Calculated properties

Mg2Rh5GeB2 (P4/mbm) | r2SCAN meta-GGA | energy to give off solid Mg 1.76 eV per Mg atom | mass that the first step gives off as Mg 7.4 %
Co3Si (P63/mmc) | the RPA on formation and cohesion (on r2SCAN's orbitals) (remark: from ferromagnetic hcp Co) | formation energy by the RPA -0.14 eV per atom
chalcopyrite CdSnAs2 (I-42d) | r2SCAN meta-GGA | shear modulus 25.7 GPa | Young's modulus 66.7 GPa; vs experiment: Young's modulus 75.3 GPa
Al3C (R-3m) | r2SCAN meta-GGA | bulk modulus 123 GPa
Zr3TaC4 (Pm-3m) | r2SCAN meta-GGA | shear modulus 197 GPa | Young's modulus 470 GPa
Mg2Sn2AsP3 (C2) | r2SCAN+rVV10 | net moment 0.00 μB/atom
MgCdO2 (Pna21) | r2SCAN meta-GGA | bulk modulus 116 GPa
Mg3SbN (Pm-3m) | diffusion Monte Carlo on cohesion (with LDA's fixed nodes, against r2SCAN) | correction by diffusion Monte Carlo to the cohesive energy -0.13 eV per atom
LiMgAs (F-43m), (210) surface | r2SCAN meta-GGA (remark: perhaps lowered by a distortion) | surface energy 0.21 J/m2
SnI2Cl2 (C2/c), (001) facet | r2SCAN+rVV10 | surface energy 0.09 J/m2
SrScSi4N7 (P63mc) | r2SCAN meta-GGA | volume 11.1 Å³/atom
Tc3Co (P63/mmc), (20-21) facet | r2SCAN meta-GGA | work function 4.88 eV
Zn2Ge2Sb3P (C2) | r2SCAN meta-GGA | computed least direct gap 0.45 eV
In2AsP (P-4m2) | HSE06 hybrid DFT | energy of formation -0.34 eV/atom
VMo3 (Fm-3m) | r2SCAN+DMFT at 600 K with a fixed double counting | magnetic ions' share of the states at the poorer edge of the gap by DMFT, taken as 0 if there is no gap or a wide band sets it 0.00 %
CaMn16O32 (Pm) | r2SCAN+U | density 4.38 g/cm³ | energy above competing phases 13 meV/atom
Ni2Te3O8 (C2/c) | r2SCAN+U+rVV10 | shear modulus 41 GPa | Young's modulus 101 GPa
TaW3 (Immm) | r2SCAN meta-GGA | volume 16.3 Å³/atom
ErTiSi (P4/nmm) | r2SCAN meta-GGA (remark: 4f moments left out) | largest atomic moment 0.67 μB | magnetisation 0.09 T | size of the spin polarisation at Fermi level 29 % | lead of parallel spins over the best other order 27 meV per magnetic atom; vs experiment: ordered moment 8.4 μB (for Er, give or take 0.5, at 2 K, by neutron diffraction, on a powder)
WTc2Si (Fm-3m) | r2SCAN meta-GGA | density 12.11 g/cm³ | energy above competing phases 1 meV/atom | cohesive energy 6.61 eV/atom | states at Fermi level 0.28 per eV per atom
Fe2Zn3 (I4/mmm), (001) facet | r2SCAN meta-GGA | surface energy 1.10 J/m2
NaCaCl3 (R-3), (0001) surface | r2SCAN+rVV10 | ionization energy 7.60 eV
RbSrBr3 (Imma) | AFQMC on cohesion (with the RPA's size correction) | cohesive energy by AFQMC 3.624 eV per atom | share of the cohesive energy that comes from correlation 23 %
La2RhGe3 (P6/mmm), (20-21) facet | r2SCAN meta-GGA | work function 3.52 eV